1. TiTa2Mo (Fm-3m), in the TiV2Mo lattice: DFT (PBEsol) bulk resistivity at room temperature 11 μΩ·cm
2. ZrFeIrIn (F-43m): r2SCAN meta-GGA lowest Γ-point phonon frequency excluding acoustic modes (imaginary reported as negative) 171.6 cm⁻¹
3. Ba2LaFeO6 (Fm-3m), in the Ba2ScFeO6 lattice: AM05 maximum atom-resolved spin moment 2.251 Bohr magnetons
4. InGaSe2 (Cm): DFT (PBEsol) volume per atom 26 Å^3/atom
5. AuNiO2 (P63/mmc): HSE12s theoretical band gap 0.0 eV
6. PbSnSSe (R-3m), -3% biaxial strain in the (0001) plane: HSE06 hybrid DFT strain-induced change in total energy 13.44 meV atom⁻¹, average in-plane stress (tensile positive) -2.280 GPa
7. cotunnite (PbCl2) (Pnma), at 8 GPa: DFT (PBEsol) volume per atom 22 Å^3/atom [experimental value: PbCl2 (Pnma) at ambient pressure: volume = 25.91 Å³/atom (diffraction)]
8. Al5N2P3 (R3m): r²SCAN+SOC (remark: doubtful: the gap is so narrow that the bands may be inverted) reciprocal of the direction-averaged inverse hole effective mass 0.428 mₑ
9. LaRh2Zn3 (P6/mmm): HSEsol mean density of states in a window of roughly ±0.4 eV centred on E_F 0.389 states/eV per atom
10. HfZrCu2 (P4mm): HSE06 hybrid DFT mean density of states in a window of roughly ±0.2 eV centred on E_F 0.474 states/eV per atom, average v_F 5.440 10⁵ m/s
11. RuAlCl6 (R-3m), +2% axial strain along [0001] at fixed cross-section: rVV10 (remark: not the ground state) net spin moment 0.0 Bohr magnetons per atom
12. MnCrAlB2 (C2/m): PET-OMat-S (machine-learned potential) K_0 210 GPa
13. Ba2CdSeO6 (Fm-3m): r2SCAN meta-GGA theoretical minimum direct band gap 0.497 eV
14. CuHg2InTe4 (I-42m): DFT (PBEsol) elastic modulus C44 24.10 GPa, polycrystalline Poisson's ratio ν (Hill average) 0.336, longitudinal acoustic velocity (polycrystalline average) 3.121 km s⁻¹, transverse sound velocity v_t of the polycrystalline aggregate 1.552 km s⁻¹, Debye temperature Θ_D from the average sound velocity 163.3 K
15. ordered Ba0.5Sr0.5O2 (Cmmm): MACE-MPA-0 (machine-learned potential) formation enthalpy -2.0 eV per atom
16. IrSi (P4/nmm): r2SCAN meta-GGA volume per atom 14 Å^3/atom [experimental value: IrSi (Pnma): volume = 13.99 Å³/atom (diffraction)]
17. In2Te (Cmcm), +2% (100) biaxial strain: HSE06 hybrid DFT theoretical band gap 0.0 eV
18. TiWZn4 (P4/mmm): r2SCAN meta-GGA mass density 9.433 g/cm^3, average nearest-neighbour interatomic distance 2.693 Å, cell parameter a 2.713 Å, lattice constant c 11.80 Å, average nearest-neighbor distance at the 12-coordinate W site 2.765 Å
19. Ba2LaBiO6 (R-3): SCAN0 theoretical band gap 5.0 eV [experimental value: Ba2LaBiO6 (C2/m): band gap = 1.6 eV (optical absorption)]
20. K2SrI4 (C2/m): r2SCAN meta-GGA formation enthalpy -1.9 eV per atom
21. CaRuAl2 (P4/mmm): DFT (PBEsol) (remark: without LO-TO splitting) highest-frequency Γ mode without LO–TO splitting 383 cm⁻¹
22. Y6Zn3Al2Ga (Immm): SevenNet-l3i5 (machine-learned potential) volume per atom 23 Å^3/atom
23. AgCu2PS4 (Pmn21), +1.6% (001) biaxial strain: DFT (PBEsol) volume per atom 18 Å^3/atom
24. NbNiCuAl (P63mc): HSE06 hybrid DFT formation enthalpy -0.3 eV per atom